Simulation summary

crystal; symmetry; case; method; remark; result; experiment
NbFePtPd; I-4m2; on the lattice of VFePtPd; PBEsol; -; frequency of the lowest Γ-point optical mode (negative values denote imaginary frequencies) 169.0 1/cm; -
orthorhombic Sc3AsS2; Immm; -; r2SCAN; -; volume per atom 18.7 Å³/atom; -
rock-salt LaP; Fm-3m; -; SCAN; -; volume per atom 27.8 Å³/atom; volume 27.18 Å³/atom (diffraction)
In3AlSb3As; Cm; -; SCAN; doubtful: the gap is so narrow that the bands may be crossed or inverted; theoretical band gap 0.09 eV; -